First-principles data

formula	space group	system	method	remark	result	experimental value
monoclinic GeSi2N4	Cc	biaxial ε∥ = +1%, (010) plane	DFT-PBE	-	elastic strain energy 2.830 meV per atom; avg. in-plane stress (+ = tension) 4.751 GPa	-
orthorhombic Ta3NbC4	Pmm2	ε_[001] = +0.5%, uniaxial	DFT-r2SCAN	-	density of states within about 0.2 eV of the Fermi energy 0.808 states/eV per atom	-
tetragonal In3PSb2	I4/mmm	+1.6% strain along [001], no Poisson relaxation	DFT-PBE	-	computed band gap 0.00 eV	-
Ni3Sn2Sb2	Cm	-	PET-OMat-S (machine-learned potential)	-	softest optical mode frequency at q = 0 (negative if unstable) 86.09 cm-1	-
B1 YN	-	+1.6% strain along [110], no Poisson relaxation	DFT-PBE	-	avg. NN distance rNN 2.448 Å; shortest N nearest-neighbour distance 2.448 Å; largest N–ligand distance in the first coordination shell 2.468 Å	-
orthorhombic HfTaTiO6	Imm2	-	DFT-PBEsol	-	heat of formation -3.05 eV atom⁻¹	-
Ge7C	Amm2	-	PET-MAD-S 1.6 (machine-learned potential)	-	elastic-constant Debye temperature TD 340.6 K	-
rhombohedral Ge7Si3	R3m	2 GPa	DFT (LDA)	-	mean atomic volume 20.6 Å³ per atom	-
hexagonal SnO2	P6222	-	DFT-r2SCAN	-	mean atomic volume 22.9 Å³ per atom	SnO2 (P42/mnm): volume 11.92 Å³/atom (diffraction)
rhombohedral Al2PAs	R3m	-	HSE06@PBE	-	computed Eg (direct) 2.900 eV	-
tetragonal ZrSi5N8	I-4	biaxial ε∥ = +1.5%, (001) plane	DFT (LDA)	-	computed band gap 3.28 eV	-
wurtzite ZnSe	P63mc	-	GW (G0W0 from PBE)	-	computed Eg (direct) 2.415 eV	band gap 2.8 eV (wurtzite, 0 K, direct)
monoclinic TiSe2O6	P21/c	biaxial ε∥ = +1.5%, (100) plane	DFT (LDA)	-	computed Eg (direct) 2.400 eV	-
rhombohedral Bi2Se3	R-3m	-	optB88-vdW	without LO-TO splitting	highest phonon wavenumber at q = 0 (without LO–TO splitting) 175 cm-1	highest zone-centre phonon 174 cm⁻¹ (rhombohedral, Raman spectroscopy)
Mg2GdPt9	P4/mbm	-	PBE+U	-	maximum site-projected spin moment 6.890 μB	-
trigonal Cd2Mg6S5Se3	P3m1	+3% (0001) biaxial strain, out-of-plane dimension fixed	mBJ	-	me* 0.37 m_e	-
C5Si7	P3m1	+1.8% shear strain between [1-100] and [0001]	DFT-PBEsol	-	avg. NN distance rNN 1.852 Å; shortest Si nearest-neighbour distance 1.880 Å; largest Si–ligand distance in the first coordination shell 1.930 Å	-
orthorhombic SnSiO4	Cmmm	biaxial ε∥ = +1%, (001) plane	SCAN	-	me* 0.28 m_e	-
monoclinic TiPtSe4	P2/m	8 GPa	PBE+D3(BJ)	-	mean atomic volume 18.4 Å³ per atom	-
trigonal AgCuAl2	P3m1	-	DFT-PBE	-	density of states within about 0.2 eV of the Fermi energy 0.279 states/eV per atom; mean carrier speed at the Fermi energy 8.579 10⁵ m/s	-
trigonal Ga4TeSe2S	P3m1	-	PBE+D3(BJ)	-	heat of formation -0.51 eV atom⁻¹	-
monoclinic Ta5Nb	P2/m	-	revPBE	-	computed band gap 0.00 eV	-
orthorhombic TiSnO4	Cmmm	-	MACE-MPA-0 (machine-learned potential)	-	mean atomic volume 11.6 Å³ per atom	-
monoclinic Nb2O5	P21/m	-	CHGNet 0.3.0+D3(BJ) (machine-learned potential)	-	softest optical mode frequency at q = 0 (negative if unstable) 84.71 cm-1	-